When AuCa₇O₁₆V₈ in C2/m, #12 is calculated with HSE06, the largest atomic moment is 2.23 μB, the magnetisation is 0.00 T and the lead of parallel spins over the best other order is -93 meV per magnetic atom.

We ran r2SCAN on the Nb₃₆OsSi₂₃ (102) surface in Pmm2, #25 and found that its surface energy is 2.4 J/m2.

When the La₄Mg (001) surface in I4/mmm, #139 is calculated with r2SCAN, the surface energy is 0.8 J/m2.

When AgLaOTe in P4/nmm, #129 is calculated with r2SCAN+rVV10, the volume is 22 Å³/atom.

When Mg2Hg7 in P-3m1 is calculated with r2SCAN, the calculated band gap is 0.0 eV.

When O₂₄PrSb₇Zr₆ in P1, #1 is calculated with r2SCAN (remark: 4f moments left out), the net moment is 0.0 μB/atom.

We ran r2SCAN on a neutral C vacancy in Zr3NbC4 in R-3m and found that its change of the net moment by a vacancy is 0.00 μB.

We ran the study of doping limits (r2SCAN, against HSE06's band edges) on SrGa2B2O7 in Cmcm and found that its p-type doping limit above the valence-band top is 1.45 eV.

When BeCd₄Mg₈S₁₆Zn₃ in I4̄m2, #119 is calculated with r2SCANh, the calculated band gap is 3.6 eV.

When the N₂Zr₃ (100) surface in Immm, #71 is calculated with r2SCAN (remark: on (100), with the saddle 0.81 eV below the gas), the barrier to splitting gaseous H2O in r2SCAN is 0.00 eV.

We ran the study of a defect in HSE06 (with r2SCAN's lattice and size correction) on interstitial Zr in TiO2-II in Pbcn and found that its defect's deepest level by HSE06, from the nearer band edge is 0.91 eV.

When Cd₂SeTe₃Zn₂ in Cmm2, #35 is calculated with HSE06, the calculated least direct gap is 1.57 eV and the calculated band gap with spin-orbit coupling is 1.33 eV.

We ran learned potential, on a structure that it relaxed and DFT didn't on the (102) surface of MnCoAl2 in P4/mmm (slab: large) and found that its adsorption energy of C by a learned potential, on a structure that it relaxed and DFT didn't is 2.319 eV, its adsorption energy of CH3 by a learned potential, on a structure that it relaxed and DFT didn't is 0.41 eV and its adsorption energy of C less that of CH3 by a learned potential, on a structure that it relaxed and DFT didn't is 1.91 eV.

When H₄Mg₃O₅ in P3̄m1, #164 is calculated with r2SCAN+rVV10, the density is 2.66 g/cm³, the energy above competing phases is 17 meV/atom and the cohesive energy is 4.50 eV/atom.

When Al₃Mn in Cmcm, #63 is calculated with r2SCAN, the net moment is 0.0 μB/atom.

We ran HSE06 on Bi₃O₇Ta in C222₁, #20 and found that its calculated band gap is 3.4 eV.

When the Al₂CaSi₂ (202̄1) surface in P3̄m1, #164 is calculated with r2SCAN, the work function is 3.3 eV.

We ran r2SCAN on Ga₂O₆Sr₃ in R3̄m, #166 and found that its energy of formation is -2.6 eV/atom.

When the (01-18) surface of TaNb2C2 in R-3m is calculated with r2SCAN, the work function is 3.6 eV.

When NiMn2S4 in Imma is calculated with r2SCAN, the net moment is 0.9 μB/atom.

We ran the study of doping limits (r2SCAN+rVV10, against HSE06's band edges) on Cd3BeS4 in I-42m and found that its n-type doping limit below the conduction-band bottom is -0.29 eV and its p-type doping limit above the valence-band top is 0.00 eV.

When F₉MoOSb in P1̄, #2 (ISPIN = 1) is calculated with r2SCAN+rVV10, the volume is 14 Å³/atom. Experimentally, F9MoOSb (P21/c) has a volume of 15.52 Å³/atom (diffraction).

We ran r2SCAN on MgPd₆Ta in P4/mmm, #123 and found that its net moment is 0.0 μB/atom.

We ran HSE06 on GaAl4Sb5 in Imm2 and found that its complexity factor of the holes in HSE06 is 1.8, its hole mass in HSE06, in the lightest direction is 0.35 mₑ, its hole mass in HSE06, in the heaviest direction is 0.37 mₑ, its least vertical distance from the holes' band to the next, near its edge, in HSE06 is 0.01 eV, its assured complexity factor of the holes in HSE06 is 1.8 and its assured density-of-states mass of the holes in HSE06 is 0.53 mₑ.